crystal, symmetry, case, method, remark, result, expt.
(11-20)-oriented delafossite copper indium oxide surface, -, 5.0 Å slab, LDA+U, -, E_vac − E_CBM 4.77 eV, -
MoCoSi, F-43m, -, optB86b-vdW, doubtful: it includes the strain energy of another functional's geometry, heat of formation -0.20 eV atom⁻¹, -
(010)-oriented AlBN2 surface, Pmc21, 20.1 Å slab, hybrid DFT (HSE06), -, calculated E_gap 3.31 eV, -
YSc4GaN6, Cmmm, -, HSEsol, -, calculated E_gap 1.20 eV, -
fcc technetium, -, -, DFT (PBE), -, mean atomic volume 14.5 A^3/atom, Tc (P63/mmc): volume 14.30 Å³/atom (diffraction)
ThRu2B2, Fddd, "neutral Th vacancy, 30-atom cell", DFT (r2SCAN), -, "avg. 1NN radial relaxation around the defect (+ outward, − inward) 0.026 angstrom; maximum host-atom displacement 0.122 angstrom", -
(110)-oriented LiMg2Ag surface, Fm-3m, 11.8 Å slab, WC, -, average DOS within approximately ±0.2 eV of the Fermi level 0.486 states/eV per atom, -
CoNi3Si8, C2/m, "neutral nickel monovacancy (site 1 of 2), 36-atom supercell, elemental reference states", DFT (PBE), -, defect formation enthalpy ΔH_f 2.47 eV, -
Mg4GaBi, R-3m, -, DFT (PBE), -, average DOS within approximately ±0.2 eV of the Fermi level 0.162 states/eV per atom, -
Pb3Ge2Si, P3m1, -, DFT (PBE), -, unit-cell parameter a 4.507 angstrom; cell length c 11.06 angstrom, -
Mn3Co3Ge2, Amm2, "Zn substituting for Ge (site 2 of 2), 25% Zn", DFT (PBE), -, average DOS within approximately ±0.4 eV of the Fermi level 1.157 states/eV per atom; spin polarization P close to the Fermi level -18.16 %; total spin magnetic moment of the cell 18.92 Bohr magnetons; highest spin magnetic moment among all atomic sites 2.073 Bohr magnetons, -
Cd2SSe, P3m1, "arsenic replacing selenium, 1 of 9 replaced", DFT (PBE), "doubtful: the moment doesn't fit the electron count, so bands are partly filled on this k-mesh", calculated largest spacing between adjacent energy levels near the Fermi level 0.504 eV; calculated ε(lowest unoccupied) − ε(highest occupied) 0.000 eV, -
(0001)-oriented hexagonal sodium antimonide surface, -, 4.7 Å slab, DFT (PBEsol), -, surface energy 0.30 J/m^2, -
InSn, Pm-3m, -, DFT (r2SCAN), doubtful, average DOS within approximately ±0.4 eV of the Fermi level 0.409 states/eV per atom, -
Ti2AgCu, P4mm, -, DFT (PBEsol), -, mean atomic volume 15.1 A^3/atom, -
(0001)-oriented alpha-quartz silica surface, P3221, 5.5 Å slab, r²SCAN+rVV10, -, E_vac − E_VBM 8.68 eV, SiO2 (amorphous): ionisation energy 9.4 eV